{"formula": "Y2CuS", "sg": "Cmcm, No. 63", "xc": "r²SCAN", "V/N [Å³/atom]": 21.6}
{"formula": "Mg7Ge9O24", "sg": "R3", "case": "no spin", "xc": "r2SCAN+U", "V/N [Å³/atom]": 9.9}
{"formula": "HfAl2Ge", "sg": "I-4m2, No. 119", "xc": "r2SCAN+rVV10", "V/N [Å³/atom]": 16.6}
{"formula": "LiLaBi2", "sg": "P4/nmm, No. 129", "xc": "r2SCAN+rVV10", "V/N [Å³/atom]": 28.2}
{"formula": "ZrVMo", "sg": "Imma, No. 74", "xc": "r²SCAN", "V/N [Å³/atom]": 17.4}
{"formula": "Pd2CuAl4", "sg": "P4/mmm, No. 123", "xc": "r2SCAN+rVV10", "V/N [Å³/atom]": 15.0}
{"formula": "Na2ZnNb(PO4)3", "sg": "Cc, No. 9", "xc": "HSE", "V/N [Å³/atom]": 12.8}
{"formula": "Ag16Hg7FeSn8Se32", "sg": "Cm", "xc": "r2SCAN+rVV10", "V/N [Å³/atom]": 27.4}
{"formula": "Ba3Sc2O7", "sg": "I4/mmm", "xc": "r²SCAN", "V/N [Å³/atom]": 15.8}
{"formula": "Zr2Ga3", "sg": "Fdd2, No. 43", "xc": "GGA-PBEsol", "V/N [Å³/atom]": 17.6, "measured": "volume = 17.85 Å³/atom (diffraction)"}
{"formula": "AgBiBr4", "sg": "P2/m, No. 10", "xc": "r2SCAN+rVV10", "V/N [Å³/atom]": 31.0}
{"formula": "NaGeN", "sg": "P63mc", "xc": "r²SCAN", "V/N [Å³/atom]": 14.1}
{"formula": "full-Heusler Cu2MnSn", "xc": "r²SCAN", "V/N [Å³/atom]": 14.9, "measured": "volume = 14.72 Å³/atom (diffraction)"}
{"formula": "Ba3P6O6N8", "sg": "P-3, No. 147", "xc": "HSE", "V/N [Å³/atom]": 13.2, "measured": "volume = 13.03 Å³/atom (297 K, diffraction)"}
{"formula": "MnTi7S24", "sg": "P1", "xc": "r2SCAN+rVV10", "V/N [Å³/atom]": 18.8}
{"formula": "Ti6C5", "sg": "C2/m, No. 12", "xc": "r2SCAN+rVV10", "V/N [Å³/atom]": 11.0}